DFT results

According to DFT-PBEsol, orthorhombic silver orthothiophosphate (Pmn2₁, #31) ((100)-plane biaxial strain: -0.5%) (remark: doubtful) has a mean electronic relative permittivity of 7.882 and a long-wavelength refractive index (mean over directions) of 2.808.

At the PBEsol+D3(BJ) level, monoclinic Li₃BrICl (Cc, #9) shows a mean electronic relative permittivity of 2.917 and a long-wavelength refractive index (mean over directions) of 1.708.

According to r2SCAN+D3(BJ), rhombohedral Al₃InP₂As₂ (R3m, #160) (under 2 GPa pressure) has a mean electronic relative permittivity of 8.208, a long-wavelength refractive index (mean over directions) of 2.865 and a birefringence (extraordinary less ordinary index) of 0.027.

According to DFT-PBEsol, orthorhombic Al₄InSbAs₄ (Imm2, #44) ((001)-plane biaxial strain: +0.5%) (remark: doubtful) has a mean electronic relative permittivity of 11.05 and a long-wavelength refractive index (mean over directions) of 3.325.

According to DFT-PBEsol, monoclinic ZrAg₂KCsS₄ (P2, #3) has a mean electronic relative permittivity of 4.923 and a long-wavelength refractive index (mean over directions) of 2.219.

According to r2SCAN+D4, monoclinic LiRb₃Cs₂F₆ (C2, #5) has a mean electronic relative permittivity of 2.105 and a long-wavelength refractive index (mean over directions) of 1.451.

Experiment gives Bi2Se3 (R-3m) an electronic permittivity of 25.6 (in the basal plane, infrared reflectivity). According to DFT-r2SCAN, Bi2Se3 (P-421c) (remark: doubtful) has a mean electronic relative permittivity of 11.60 and a long-wavelength refractive index (mean over directions) of 3.406.

According to DFT-r2SCAN, orthorhombic Cd₃Be₂STe₄ (Imm2, #44) (under 8 GPa pressure) has a mean electronic relative permittivity of 7.397 and a long-wavelength refractive index (mean over directions) of 2.720.

According to DFT-PBEsol, monoclinic La₃Ca₃As₂PS₃ (Cm, #8) (remark: doubtful) has a mean electronic relative permittivity of 9.975 and a long-wavelength refractive index (mean over directions) of 3.158.

According to DFT-PBEsol, tetragonal Na₂RbTeH (P4/mmm, #123) has a mean electronic relative permittivity of 4.652, a long-wavelength refractive index (mean over directions) of 2.157 and a birefringence (extraordinary less ordinary index) of 0.091.

At the DFT-PBEsol level, AuAlS2 (I-42d) (remark: doubtful) shows a mean electronic relative permittivity of 8.115 and a long-wavelength refractive index (mean over directions) of 2.849.

At the DFT-PBEsol level, monoclinic Zn₃MgSi₂O₈ (Cm, #8) shows a mean electronic relative permittivity of 4.112 and a long-wavelength refractive index (mean over directions) of 2.028.

At the DFT-r2SCAN level, BaSrPb4Te6 (C2/m) (-3.6% uniaxial strain along [010], other dimensions held) shows a mean electronic relative permittivity of 13.08 and a long-wavelength refractive index (mean over directions) of 3.617.

At the DFT-PBEsol level, BaSrSc4S4Se4 (C222) shows a mean electronic relative permittivity of 5.991 and a long-wavelength refractive index (mean over directions) of 2.448.

At the r2SCAN+D3(BJ)-ATM level, rhombohedral WCd₂MgO₆ (R3, #146) (under 5 GPa pressure) shows a mean electronic relative permittivity of 4.949, a long-wavelength refractive index (mean over directions) of 2.224 and a birefringence (extraordinary less ordinary index) of -0.026.

According to DFT-PBEsol, SbAsN6 (R3) (+1.5% uniaxial strain along [11-20]) (remark: doubtful) has a mean electronic relative permittivity of 10.72 and a long-wavelength refractive index (mean over directions) of 3.274.

According to r2SCAN+D3(BJ), CaHOAt (C2/m) has a mean electronic relative permittivity of 3.791 and a long-wavelength refractive index (mean over directions) of 1.947.

At the DFT-PBEsol level, BaPbC4N4S4 (C2) shows a mean electronic relative permittivity of 4.467 and a long-wavelength refractive index (mean over directions) of 2.114.

According to DFT-PBEsol, orthorhombic MgNaKSiS₄ (I222, #23) has a mean electronic relative permittivity of 4.467 and a long-wavelength refractive index (mean over directions) of 2.114.

According to r2SCAN+D3(BJ)-ATM, triclinic GaTlCl₃F₃ (P1, #1) has a mean electronic relative permittivity of 3.583 and a long-wavelength refractive index (mean over directions) of 1.893.

According to DFT-r2SCAN, rhombohedral NbSc₂NaO₆ (R3, #146) has a mean electronic relative permittivity of 4.200, a long-wavelength refractive index (mean over directions) of 2.049 and a birefringence (extraordinary less ordinary index) of -0.063.

According to AM05, Fr2ZnCdI6 (P-3m1) has a mean electronic relative permittivity of 4.082, a long-wavelength refractive index (mean over directions) of 2.020 and a birefringence (extraordinary less ordinary index) of 0.075.

According to DFT-PBEsol, monoclinic Hg₃Mg₃Se₂S₄ (Cm, #8) (remark: doubtful) has a mean electronic relative permittivity of 6.792 and a long-wavelength refractive index (mean over directions) of 2.606.

According to DFT-r2SCAN, rhombohedral lead metastannate (R-3, #148) has a mean electronic relative permittivity of 4.204, a long-wavelength refractive index (mean over directions) of 2.050 and a birefringence (extraordinary less ordinary index) of -0.097.

At the DFT-PBEsol level, tetragonal ordered Sn₀.₂Si₀.₈C (I-4m2, #119) (remark: doubtful) shows a mean electronic relative permittivity of 7.615, a mean lattice thermal conductivity at 300 K of 146.8 W/(m K), a lattice thermal conductivity across the c axis at 300 K of 184.8 W/(m K), a mean lattice thermal conductivity at 300 K with a single isotope of each element of 180.9 W/(m K) and a long-wavelength refractive index (mean over directions) of 2.760.

At the DFT-PBEsol level, orthorhombic Hg₂Li₂RbCsTe₄ (Cmm2, #35) shows a mean electronic relative permittivity of 6.013 and a long-wavelength refractive index (mean over directions) of 2.452.

At the DFT-PBEsol level, rhombohedral ordered K₂S₀.₅Se₀.₅ (R-3m, #166) shows a mean electronic relative permittivity of 3.264, a long-wavelength refractive index (mean over directions) of 1.807 and a birefringence (extraordinary less ordinary index) of -0.001.

At the SOGGA level, orthorhombic Ga₄S₄TeSe (Imm2, #44) shows a mean electronic relative permittivity of 5.953 and a long-wavelength refractive index (mean over directions) of 2.440.

At the DFT-PBEsol level, monoclinic Ba₂Sb₂O₅ (P2₁/c, #14) shows a mean electronic relative permittivity of 5.301 and a long-wavelength refractive index (mean over directions) of 2.303.

At the DFT-PBEsol level, tetragonal Sc₂CuAgSe₄ (I-42m, #121) (uniaxial [001] strain of +1.5%) shows a mean electronic relative permittivity of 8.369, a long-wavelength refractive index (mean over directions) of 2.893 and a lowest optical phonon at the zone centre (negative if imaginary) of 11.80 cm⁻¹.

At the DFT-PBEsol level, monoclinic Li₆H₅F (C2/m, #12) shows a mean electronic relative permittivity of 3.715 and a long-wavelength refractive index (mean over directions) of 1.927.

At the EV93 level, cubic rubidium hexaiodotellurate(IV) (same cell size and shape as Cs₂TeI₆) shows a mean electronic relative permittivity of 4.551, a long-wavelength refractive index (mean over directions) of 2.133 and a birefringence (extraordinary less ordinary index) of 0.000.